We ran DFT-r2SCAN on Ti$_{2}$N (P6$_{3}$/mmc) and found that its mean atomic volume is 12.5 Å³ per atom. As measured, Ti2N (I41/amd) has a volume of 12.58 Å³/atom (diffraction).